Crystal & Symmetry & System & Functional & Theoretical energy gap [eV] & experiment \\
\hline
orthorhombic bismuth niobate & Cmc2$_{1}$, orthorhombic & - & sX-LDA & 3.5 & BiNbO4 (phase not stated): band gap 2.6 eV \\
tetragonal ScHfSn & P4/nmm, tetragonal & (1 0 0) slab, 6.3 Å slab & HSE06 & 0.0 & - \\
trigonal Pd$_{2}$Te$_{3}$ & P-3m1, trigonal & (10-10) slab, 10.6 Å slab & r²SCAN & 0.0 & - \\
tetragonal TiMo$_{2}$ & I4/mmm, tetragonal & (1 1 0) slab, 11.0 Å slab & HSE06 & 0.0 & - \\
Sr2InAs2 & Cmc21 & (100) surface, 8.6 Å film & HSE06 & 0.8 & - \\
low-temperature orthorhombic sodium cyanide & Pmmn, orthorhombic & (0 0 1) slab, 14.6 Å slab & LDA & 4.2 & - \\
Mg$_{5}$Zr$_{4}$ & - & (101) surface slab, film thickness ca. 8 Å, Miller indices {103} in the underlying tetragonal lattice, Zn substitution at the outermost Mg positions & HSE06 & 0.0 & - \\
Cu$_{3}$Sn & - & (001) surface slab, thickness ≈ 10 Å & HSE06 & 0.0 & - \\
rhombohedral Fe$_{3}$Pt & R-3m, rhombohedral & (0001) slab, 4.3 Å slab & HSE06 & 0.0 & - \\
orthorhombic CuMnO$_{2}$F$_{2}$ & Cmmm, orthorhombic & - & HSE06 & 0.0 & - \\
CaPtNiGe2 & F222 & - & PBEsol+DMFT & 0.0 & - \\
tetragonal V$_{4}$Ru$_{4}$Ni$_{5}$ & I4/m, tetragonal & (1 0 1) slab, 10.4 Å slab & GGA-PBEsol & 0.0 & - \\
hexagonal Ti$_{2}$VC & P6$_{3}$/mmc, hexagonal & - & HSE06 & 0.0 & - \\
orthorhombic WRu & Pmma, orthorhombic & - & r²SCAN & 0.0 & WRu (phase not stated): band gap 0 eV (a metal, no gap) \\
orthorhombic Zr$_{2}$AlC & Cmcm, orthorhombic & - & HSE06 & 0.0 & - \\
hexagonal CrIr & P-6m2, hexagonal & (11-20) slab, 9.3 Å slab & r2SCAN+rVV10 & 0.0 & - \\
alpha-LiGaO2 & R-3m & - & HSE06 & 5.8 & LiGaO2 (Pna21): band gap 5.6 eV (powder, optical band gap) \\
monoclinic YNiZn$_{3}$ & P2$_{1}$/m, monoclinic & (0 0 1) slab, 13.0 Å slab & r2SCAN+rVV10 & 0.0 & - \\
orthorhombic Ni$_{5}$Si & Cmmm, orthorhombic & (0 1 0) slab, 5.1 Å slab & GGA-PBEsol & 0.0 & - \\
tetragonal Zr$_{3}$Fe$_{2}$Ir & P4/mmm, tetragonal & - & SOGGA & 0.0 & - \\
trigonal VSn$_{2}$Se$_{6}$ & P-31m, trigonal & - & GGA-PBEsol & 0.0 & - \\
tetragonal Mg$_{2}$SeTe & I-42d, tetragonal & - & SCAN0 & 4.3 & - \\
monoclinic InAl$_{5}$As$_{6}$ & C2, monoclinic & (1 0 0) slab, 6.1 Å slab & r2SCAN+D4 & 0.8 & - \\
Sc$_{3}$Ta$_{2}$NbC$_{6}$ & - & (010) surface slab, ~14 Å thick ({11-20} of the parent hexagonal lattice), outermost Sc replaced by Hf & BEEF-vdW & 0.0 & - \\